Formula, Space group, measured, Method, Remark, Formation energy [eV per atom]
MgSbSe3, "R-3, no. 148", -, PBE+D3, doubtful: it includes the strain energy of another functional's geometry, -0.51
NbWS2Se2, "Cm, no. 8", -, PBE+D3(BJ), -, -0.89
Hf5SnC6, P-62m, -, PET-MAD-S 1.6 (machine-learned potential), -, -0.54
GaAl3PAs3, "Pm, no. 6", -, DFT-r2SCAN, -, -0.60
Sb4S3Te3, "C2/m, no. 12", -, SevenNet-l3i5 (machine-learned potential), -, -0.16
magnesium niobate, "P-421m, no. 113", "MgNb2O6 (Pbcn): formation enthalpy = -2576 kJ/mol (powder, DSC heat of reaction of MgO with Nb2O5)", DFT-PBEsol, doubtful: it includes the strain energy of another functional's geometry, -2.83
MgCdCuO3, "Cm, no. 8", -, MACE-MPA-0 (machine-learned potential), -, -1.44
rock-salt CaS, Fm-3m, "formation enthalpy = -482 kJ/mol, or -2.5 eV/atom (cubic)", DFT-PBEsol, -, -2.23
Mg3ZnTeSe3, Imma, -, DFT-PBEsol, -, -0.91
GeSiS4, "I-4, no. 82", -, DFT-PBE, -, -0.49
Ti4Fe8Sn3C, "Pm-3m, no. 221", -, DFT-r2SCAN, -, 0.21
Si3Ge5, "Cm, no. 8", -, DFT-PBEsol, -, 0.08
PtPdSi2, "Pmn21, no. 31", -, DFT (LDA), doubtful: it includes the strain energy of another functional's geometry, -0.67
TiGeO4, Cmmm, -, DFT-r2SCAN, doubtful: it includes the strain energy of another functional's geometry, -2.59
Zn2ZrTiO6, "C2/m, no. 12", -, r2SCAN+D3(BJ), -, -2.69
L10 titanium aluminide, -, formation enthalpy = -72.7 kJ/mol, DFT-PBEsol, doubtful: it includes the strain energy of another functional's geometry, -0.42